Calculated properties

* trigonal PbZnTe2 [P3m1]: rVV10 average volume per atom 35.7 Å³/atom
* rutile-type ZrO2 [P42/mnm], at 6 GPa: rigid-ion Morse (force field) average volume per atom 12.5 Å³/atom [measured: ZrO2 (P21/c) at ambient pressure: volume 11.70 Å³/atom (diffraction)]
* trigonal CsCaLaCl6 [P312]: vdW-DF3-opt1 average volume per atom 35.2 Å³/atom
* orthorhombic SnGe4 [Imma], +1.2% biaxial strain in the (100) plane: r2SCAN average volume per atom 25.6 Å³/atom
* rhombohedral La3AsO6 [R-3]: r2SCAN average volume per atom 16.7 Å³/atom
* rhombohedral Mg2Zn3S3Te2 [R3m]: r2SCAN+rVV10 average volume per atom 24.1 Å³/atom
* monoclinic Li5InO4 [C2/m]: vdW-DF-cx average volume per atom 10.9 Å³/atom
* rhombohedral Zn2STe [R3m], +1% biaxial strain in the (10-10) plane: r2SCAN average volume per atom 24.2 Å³/atom
* rhombohedral CsIBr6 [R-3m]: r2SCAN+D3(BJ)-ATM average volume per atom 36.8 Å³/atom
* orthorhombic SiCN2 [Pmn21]: optB88-vdW average volume per atom 9.1 Å³/atom
* tetragonal YIr2Ga2 [I4/mmm]: AM05+U average volume per atom 17.4 Å³/atom
* Cu2ScAlSe4 [I-42m], +0.5% biaxial strain in the (001) plane: vdW-DF3-opt1 average volume per atom 22.6 Å³/atom
* Cs2KCuF6 double perovskite, -0.8% biaxial strain in the (111) plane: r2SCAN average volume per atom 17.8 Å³/atom
* orthorhombic Mg3CdO4 [Cmmm], at 10 GPa: r2SCAN average volume per atom 9.8 Å³/atom
* tetragonal InBN2 [P-4m2], at 4.5 GPa: PET-MAD-S 1.6+D3(BJ) (machine-learned potential) average volume per atom 9.7 Å³/atom
* monoclinic Ge2Si3 [Cm]: GFN1-xTB (tight binding) average volume per atom 22.9 Å³/atom